First-principles data

Compound & Symmetry & Case & expt. & Method & Remark & Result \\
\hline
C$_{10}$H$_{8}$ClNO$_{2}$S & P$\bar{1}$ & - & - & HSE06+D3 & - & calculated smallest direct gap 5.065 eV \\
ZrSi$_{4}$C$_{5}$ & R3m & - & - & MACE-MPA-0 (machine-learned potential) & - & lowest optical phonon at the zone centre (negative if imaginary) 51.13 cm⁻¹ \\
TiSSe & Cm & - & - & HSE06+D3(BJ) & - & calculated band gap 0.6 eV \\
Mn$_{2}$BiF$_{9}$ & P$\bar{3}$m1 & - & - & PET-OMat-S (machine-learned potential) & - & volume 18 Å³ per atom \\
Rb$_{3}$K$_{3}$H$_{4}$F$_{2}$ & C2 & - & - & r²SCAN & - & volume 23 Å³ per atom \\
BaIr2Tl5 & Immm & - & - & r²SCAN & - & density of states within about 0.2 eV of the Fermi level 0.471 states/eV per atom \\
Mn2S3 & R-3c & - & - & vdW-DF-C09 & - & magnetic moment 0.0 μB per atom \\
Pb2GeO4 & I4/mmm & - & - & MACE-MPA-0 (machine-learned potential) & doubtful: the cell is unstable against strain in DFT & elastic constant C11 159.7 GPa; elastic constant C12 71.38 GPa; elastic constant C13 67.99 GPa; elastic constant C33 129.7 GPa; elastic constant C44 -38.06 GPa \\
SnAlTa$_{4}$ & I422 & - & - & MS1 & - & calculated band gap 0.0 eV \\
PtZr$_{3}$Hf$_{3}$Sb$_{2}$ & P$\bar{6}$2m & - & - & r2SCAN+rVV10 & - & density of states within about 0.2 eV of the Fermi level 0.551 states/eV per atom \\
RuTi3Al4 & P4/mmm & - & - & LDA & - & density of states within about 0.2 eV of the Fermi level 0.911 states/eV per atom \\
VTiZrN$_{3}$ & P3m1 & ε$_{biax}$ = -1.5% in the (11$\bar{2}$0) plane & - & LDA & - & density of states within about 0.2 eV of the Fermi level 0.490 states/eV per atom; energy relative to the unstrained cell 8.261 meV/atom; mean in-plane stress, positive in tension -9.246 GPa \\
NiCeSi & P6$_{3}$/mmc & - & - & vdW-DF2 & - & calculated band gap 0.0 eV \\
Pt$_{3}$SnTiSe$_{10}$ & P3m1 & - & - & r2SCAN+rVV10 & - & volume 22 Å³ per atom \\
Mg4Pt2GaSn & P-6m2 & +1% uniaxial strain along [1-100] & - & PBEsol & - & volume 19 Å³ per atom \\
AlGaN$_{2}$ & Cm & ε$_{biax}$ = -2.4% in the (001) plane & - & r²SCAN & - & lattice constant a 11.28 Å; lattice constant b 3.070 Å; lattice constant c 7.569 Å; density 4.901 g/cm³; mean distance to the nearest neighbour 1.884 Å; shortest distance from Al to its first shell of neighbours 1.865 Å \\
Mg5PrY2 & I4/mmm & - & - & SOGGA & doubtful: it includes the strain energy of another functional's geometry & formation energy 0.0 eV per atom \\
Li2AgF3 & P-3m1 & - & - & PBEsol & - & electron effective mass 1.02 electron masses \\
Sc2CrNi9 & P4/mmm & on the lattice of Sc2CrPt9 & - & PBEsol & - & density of states within about 0.4 eV of the Fermi level 1.359 states/eV per atom; spin polarisation near the Fermi level 37.23 %; largest spin moment on one atom 2.348 μB \\
Ag3HfF7 & Cm & - & - & r²SCAN & - & calculated smallest direct gap 1.991 eV \\
cubic pyrochlore Ta$_{2}$Ca$_{2}$O$_{7}$ & - & (001) plane strained biaxially by +2%, remaining dimensions unchanged & - & PET-OMAD-S (machine-learned potential) & - & energy relative to the unstrained cell 11.05 meV/atom; mean in-plane stress, positive in tension 6.635 GPa \\
C$_{6}$H$_{6}$N$_{2}$O$_{2}$S & P$\bar{1}$ & - & - & HSE06+D3(BJ) & doubtful: it includes the strain energy of another functional's geometry & formation energy -0.2 eV per atom \\
SeO2 & Pmc21 & at 1 GPa & SeO2 (P42/mbc) at ambient pressure: volume = 14.75 Å³/atom (286 K, diffraction) & r2SCAN+D3(BJ) & - & volume 14 Å³ per atom \\
PtFr$_{2}$F$_{5}$ & P4/mmm & - & - & r²SCAN & - & volume 23 Å³ per atom \\
SrRaSTe & R3m & - & - & r²SCAN & - & volume 37 Å³ per atom \\
PtSn$_{2}$HfSe$_{8}$ & P2/m & - & - & vdW-DF2 & without LO-TO splitting & highest zone-center phonon 198 cm⁻¹ \\
C$_{22}$H$_{12}$O$_{4}$ & P$\bar{1}$ & - & - & HSE06+D3(BJ) & - & calculated band gap 2.9 eV \\
MnB$_{4}$ & Immm & - & - & PBEsol & - & density of states within about 0.2 eV of the Fermi level 0.156 states/eV per atom; spin polarisation near the Fermi level -14.58 %; largest spin moment on one atom 0.563 μB \\
C8H10 & Pbca & -1.5% biaxial strain in the (100) plane & - & r2SCAN+D3(BJ) & - & lowest optical phonon at the zone centre (negative if imaginary) 17.29 cm⁻¹ \\
Pb$_{2}$Cd$_{3}$Se$_{4}$Te & R3m & - & - & HSE06 & - & volume 34 Å³ per atom \\
Pt$_{8}$Rh & I4/mmm & ε_[001] = -0.75%, uniaxial & - & r²SCAN & - & lattice constant a 8.358 Å; lattice constant c 3.890 Å; density 20.33 g/cm³; mean distance to the nearest neighbour 2.758 Å; shortest distance from Pt to its first shell of neighbours 2.756 Å; longest distance from Pt to its first shell of neighbours 2.815 Å \\
SnB2O3F2 & P31m & - & - & PBEsol & - & static dielectric constant 12 \\